Crystal	Space group	Case	Theory	Mean atomic volume [A^3/atom]	experiment
NdGaO₃	Pnma	-	r2SCAN	12	volume = 11.44 Å³/atom (diffraction)
ThNI	R-3m	-	r2SCAN+rVV10	26	-
SrCd₂Br₆	R-3	-	rev-vdW-DF2	31	-
LiSrPt	P63/mmc	-	PBE	23	-
Ba2CuSi	Cmcm	-	r2SCAN	28	-
CoNiBe₂	Fm-3m	-	r2SCAN	9	-
Sc2SnC	P63/mmc	-	r2SCAN	18	-
Cs₆LaSc(AsO₄)₄	C2/m	-	r2SCAN	19	-
CuAlSiTe4	I-4	-	r2SCAN+rVV10	29	-
WN₂	P-6m2	-	r2SCAN	10	WN2 (R-3m): volume = 13.18 Å³/atom (diffraction)
ThAlCN	P4/nmm	-	r2SCAN+rVV10	15	-
CrIr	Pmma	-	PBE	13	-
PaCF	P6₃mc	-	r2SCAN	15	-
MgHgGeS₄	I-4	-	r2SCAN+rVV10	23	-
NaLuS₂	R-3m	-	r2SCAN	22	volume = 21.69 Å³/atom (300 K, diffraction)
HeV₁₀Si₅	I422	NM calculation	r2SCAN	13	-
Fe₅S₁₂	C2/m	-	r2SCAN+rVV10	14	-
FeBe₃Al₂	R-3m	-	r2SCAN	10	-
Ba₂CdF₆	Immm	-	r2SCAN	17	-
MgZnO2	I41/amd	-	r2SCAN	10	-
BaPdZn	P4/nmm	-	r2SCAN	26	-
spinel CuAl₅S₈	-	-	r2SCAN+rVV10	17	-
Cs2TaVO6	P21	-	r2SCAN	19	-
SrS2	I4/mcm	-	r2SCAN+rVV10	24	-